evGW0@r2SCAN gives rhombohedral ordered Mg₀.₅Cd₀.₂₅Zn₀.₂₅S [R3m] a calculated band gap of 2.4 eV. PET-OMat-S (machine-learned potential) predicts that tetragonal Pt₅IrNb₂ [I4/mmm] (-1% uniaxial strain along [100]) has a volume of 16 Å³/atom. r2SCAN predicts that monoclinic Os₂Ca₂Ge₂C [C2/m] (remark: doubtful: two programs disagree under PBEsol) has a mean distance from the Os site to its first shell of neighbours of 1.867 Å. HSE06 predicts that MoSi2-type Ti2Pd [I4/mmm] (-4.5% biaxial strain in the (100) plane, other dimensions held) has a density of states within about 0.2 eV of the Fermi level of 0.437 states/eV per atom, a mean Fermi velocity of 5.907 10⁵ m/s, an energy relative to the unstrained cell of 80.04 meV/atom and a mean in-plane stress, positive in tension of -19.71 GPa. LDA predicts that rhombohedral ordered Cd₀.₄Zn₀.₆S [R3m] has a volume of 21 Å³/atom. PBEsol predicts that orthorhombic Sn₂Si₂CGe₃ [Pmm2] has a volume of 21 Å³/atom. PBEsol predicts that B20 manganese monosilicide [P2₁3] (remark: without LO-TO splitting) has a top optical phonon of 481 cm-1. Measurements on it find a highest zone-centre phonon of 450.9 cm⁻¹ (B20 cubic, single crystal, 40 K, inelastic neutron scattering). PBEsol predicts that tetragonal Sn₂NiCaGe [I4mm] has a volume of 21 Å³/atom.